DFT results

When Bi7Cu16O28(PO4) [C2] is calculated with r2SCAN+U, the heat of formation is -0.99 eV atom⁻¹. When Cu8Sn [I4/mmm, tetragonal] is calculated with GGA-PBEsol, the calculated energy gap is 0.00 eV. We ran r2SCAN+rVV10 on the (110) surface of Y2BC2 [I4/mmm] and found that its surface energy σ is 1.40 J/m². When 1T-tantalum diselenide [P-3m1, trigonal] is calculated with r2SCAN+D4, the bulk modulus B_0 is 39 GPa. When TaSe2 (phase not stated) is measured, the bulk modulus is 44 GPa. We ran r²SCAN on a (01-15)-oriented surface of Sr2Ca(PO4)2 [R-3m, rhombohedral] and found that its surface energy σ is 0.78 J/m². When Rb2(SeH)I [P21/m, monoclinic] is calculated with r2SCAN+rVV10, the volume per atom is 36.2 Å3/atom. When Sn2SiSe6 [Ibam, orthorhombic] is calculated with G0W0 from r2SCAN, the calculated difference between the direct and fundamental G0W0 band gaps without excitonic effects is 0.23 eV. When Ca5RhIn2 [I4/mcm] is calculated with r²SCAN, the heat of formation is -0.30 eV atom⁻¹. We ran r²SCAN on SiTe3 [Pnma, orthorhombic] and found that its net spin moment is 0.00 μB per atom. We ran the study of a defect in HSE06 (with r2SCAN's lattice and size correction) on an As vacancy (V_As) in Cs2SiAs2 [Ibam, orthorhombic] and found that its donor level below the CBM (HSE06) is 1.04 eV, its E_A − E_VBM of the defect (HSE06) is 0.96 eV and its HSE06 depth of the defect's deepest level from the nearer band edge is 0.85 eV. When double perovskite NaLa2TaO6 is calculated with the study of doping limits (r2SCAN, against HSE06's band edges), the upper limit of the Fermi level under n-type doping, measured down from the CBM is 1.07 eV, the p-type pinning level E_pin − E_VBM is 1.62 eV and the minimum of the electron and hole doping limits is 1.07 eV. When LuCuO2 [R-3m, rhombohedral] is calculated with r2SCAN, harmonic, the r2SCAN frequency of the lowest optical mode at Γ (negative values denote imaginary frequencies) is 113 cm⁻¹, the highest zone-centre mode frequency from r²SCAN, neglecting LO–TO splitting is 691 cm⁻¹, the lowest cell-doubling phonon frequency (r2SCAN, negative if imaginary) is 29 cm⁻¹, the largest-magnitude imaginary frequency in the r2SCAN phonon spectrum (shown as negative, 0 if none) is 0 cm⁻¹, the ω_max (r2SCAN) is 742 cm⁻¹ and the avg. phonon freq. (DFT, r2SCAN) is 297 cm⁻¹. We ran r2SCAN+rVV10 on a (0 1 0)-oriented surface of Dy3InSe2 [Immm, orthorhombic] and found that its WF is 3.52 eV. When Ba7ZrTa8O16N8 [Pm] is calculated with r²SCAN, the heat of formation is -2.54 eV atom⁻¹. When Gd6FeBi2 [P-62m, hexagonal] is calculated with r²SCAN, the modulus of rigidity is 30 GPa and the elastic modulus is 76 GPa. We ran r²SCAN on a (1 0 0)-oriented surface of ZrVIr [Amm2, orthorhombic] (slab: large) and found that its r²SCAN adsorption energy of H is -1.074 eV. When ZnCoSi2O6 [C2/c] is calculated with r2SCAN+U, the density ρ is 4.16 g/cc and the energy relative to the most stable decomposition products is 12 meV per atom. When a (1 3 0)-oriented surface of CsYZnTe3 [Cmcm, orthorhombic] is calculated with r2SCAN+rVV10, the surface energy σ is 0.36 J/m². When RuSb16Si16Te47 [P1, triclinic] is calculated with r2SCAN+rVV10, the volume per atom is 31.4 Å3/atom. When a (8 0 -1)-oriented surface of V3W4Mo4 [C2/m, monoclinic] is calculated with r²SCAN, the surface energy σ is 3.22 J/m². When Sc6Zr2O [C2/m, monoclinic] (compare: mixture) is calculated with RPBE, the volume calculated with the RPBE functional is 22.12 Å3/atom, the RPBE formation energy is -0.569 eV atom⁻¹ and the largest magnetic moment on any atom in GGA-RPBE is 0.00 μ_B. We ran r²SCAN on Mg6CdIn [P-6m2, hexagonal] and found that its calculated energy gap is 0.00 eV. We ran r²SCAN on Hf3In4 [P4/mbm] and found that its bulk modulus B_0 is 87 GPa. We ran r²SCAN on the (102) surface of FeB-type YCu [Pnma] and found that its r2SCAN-calculated energy of nondissociative adsorption of CH4 is -0.20 eV. We ran the study of a defect in DD-RSH-CAM (with r2SCAN+rVV10's lattice and size correction) on H in an interstitial position (H_i) in cubic dinitrogen tetroxide and found that its E_f(H_i⁺) at the VBM (DD-RSH-CAM, relative to H2 gas) is -2.88 eV. We ran the study of a defect (r2SCAN, against HSE06's band edges) on Ni in an interstitial position (Ni_i) in PZT 40/60 [Pmm2, orthorhombic] and found that its defect formation energy at mid-gap under the most favorable growth conditions is 0.60 eV and its interstitial formation energy at mid-gap (elemental reference) is 0.60 eV. When the (01-11) surface of Cs3P2I9 [P-3m1] is calculated with r2SCAN+rVV10, the surface energy σ is 0.24 J/m². We ran r²SCAN on PdSn2 [I41/acd, tetragonal] and found that its heat of formation is -0.33 eV atom⁻¹. Experimentally, it has a formation enthalpy of -150 kJ/mol (at 300 K, by direct drop calorimetry). When Pb4SCl6 [Cm] is calculated with the study of doping limits (r2SCAN+rVV10, against HSE06's band edges), the upper limit of the Fermi level under n-type doping, measured down from the CBM is 1.14 eV and the p-type pinning level E_pin − E_VBM is 1.62 eV. When AgRhTe4 [P2/m, monoclinic] is calculated with r²SCAN, the heat of formation is -0.25 eV atom⁻¹. We ran RPBE on the (001) surface of AuInTe2 [I-42m] (remark: relaxed again to a c axis 10% longer than its try's) and found that its COOH adsorption energy (RPBE) is 0.91 eV, its HCOO adsorption energy (RPBE) is 1.07 eV and its DFT-RPBE adsorption energy of COOH relative to that of HCOO is -0.161 eV. When a Sb dopant on a Se site (Sb_Se) in In2Se5 [C2/m, monoclinic] is calculated with r2SCAN+rVV10, against HSE06's band edges, the donor CTL below the CB minimum is 0.67 eV and the ionisation energy of the defect's deepest level with respect to the closer band edge is 0.67 eV.